With r2SCAN+rVV10, we obtain for β-SeO₂ in No. 26 a modulus of rigidity of 18 GPa and a tensile modulus of 45 GPa.
With r2SCAN, we obtain for B3 Cs1 F12 Mg1 in No. 148 a calculated density of 2.91 g/cc and a cohesive energy per atom of 5.13 eV atom⁻¹.
Calculations on In2 O5 W2 in No. 12 with r2SCAN yield a formation energy per atom of -1.65 eV atom⁻¹.
With r2SCAN, we obtain for Fe1 In1 Rh2 in No. 123 an average volume per atom of 14.9 Å³/atom.
Calculations on In5 Mn7 Ta8 in No. 123 with r2SCAN yield a calculated energy gap of 0.00 eV.
With HSE06, we obtain for Mg1 Mn2 Te3 in No. 129 a calculated energy gap of 0.78 eV.
Calculations on Ca2 Mg1 O3 in No. 63 (spin polarization neglected) with r2SCAN yield a formation energy per atom of -3.02 eV atom⁻¹.
Calculations on B2 Mn3 N1 in No. 65 with r2SCAN yield an average volume per atom of 8.8 Å³/atom.
Calculations on Ge4 Ni1 in No. 166 with r2SCAN yield an average volume per atom of 19.1 Å³/atom.
Calculations on Fe1 Pd1 Si1 (101) in No. 62 with r2SCAN yield a work function Φ of 4.69 eV.
With r2SCAN, we obtain for half-Heusler MgNiSb in No. 216 a modulus of rigidity of 49 GPa and a tensile modulus of 126 GPa.
Calculations on rutile TaO₂ with r2SCAN yield a calculated energy gap of 0.00 eV. Experimentally, TaO2 (P42/mnm) has a band gap of 0.3 eV (film, spectroscopic ellipsometry).